Calculated properties

Formula  Symmetry  System  experiment  Theory  Volume [Å³ per atom]
TiMo2Ni9  R3m  -0.5% uniaxial strain along [0001]  -  EAM (force field)  11.9
As2 Ga2 In1 P1  P3m1, #156  -  -  DFT-PBE  24.7
O2 Ti1  P6₂22, #180  under biaxial strain of -4.5% in the (112̄0) plane  unstrained O2 Ti1 (P42/mnm): volume = 10.39 Å³/atom (300 K, diffraction)  SevenNet-0 (machine-learned potential)  19.5
Li1 Mo1 O8 P2  P2₁/c, #14  -4.5% [100] uniaxial strain  -  DFT-PBE  12.2
Ge1 Hf1 O3  Pm3̄m, #221  pressurized to 3 GPa  -  DFT-PBE  13.3
Ge1 S1 Sr3  P3m1, #156  under biaxial strain of +2% in the (0001) plane  -  SevenNet-l3i5 (machine-learned potential)  35.1
N3 Sc2 Y1  Cmcm, #63  -  -  DFT-r2SCAN  12.5
In1 N4 Y3  I4/mmm, #139  -  -  DFT-r2SCAN  14.2
Ag1 O4 Pt2 Y1  I4/mmm, #139  -  -  MACE-MPA-0 (machine-learned potential)  13.5
LaYAl2O6  Imm2  -  -  DFT-PBEsol  10.5
O2 Si1  Ama2, #40  under biaxial strain of +2% in the (100) plane  unstrained O2 Si1 (P3121): volume = 12.58 Å³/atom (diffraction)  DFT-PBEsol  16.1
Co1 Cr1 Hg1 Zn1  P4mm, #99  pressurized to 8 GPa  -  SevenNet-l3i5 (machine-learned potential)  14.1
ordered Sn₀.₅Si₄.₅C  P3, #143  under biaxial strain of -1% in the (0001) plane  -  DFT-PBE  17.2
Ag1 B1 Pt3  P6/mmm, #191  -  -  PW91  15.0
Cd4CuGaO6  P2/m  at 4.5 GPa  -  PET-OMat-S (machine-learned potential)  12.3
ordered Ge₀.₈₇₅Si₀.₁₂₅  P3m1, #156  -  -  PET-MAD-S 1.6 (machine-learned potential)  22.6
ordered Hg₀.₅Zn₀.₅Te  P4̄m2, #115  -  -  PBEsol+SOC  31.1
ordered GaAs₀.₇₅Sb₀.₂₅  Amm2, #38  -  -  DFT-PBE  25.5
rock-salt TaC  -  -  volume = 11.04 Å³/atom (diffraction)  DFT-PBE  11.1
As1 B3 P2  I4̄m2, #119  +1% [100] uniaxial strain  -  DFT (LDA)  12.1
tetragonal AgInS₂  -  under biaxial strain of -3% in the (110) plane  unstrained AgInS2 (I-42d): volume = 24.16 Å³/atom (diffraction)  optB88-vdW  24.6
KLaTi2O6  Amm2  -  -  DFT-PBEsol  11.8
Mo1 Nb1 S4  P6̄m2, #187  -  -  GFN1-xTB (tight binding)  17.0
Ca1 Cd1 Co4 O8  F4̄3m, #216  pressurized to 5 GPa  -  MACE-MPA-0 (machine-learned potential)  10.8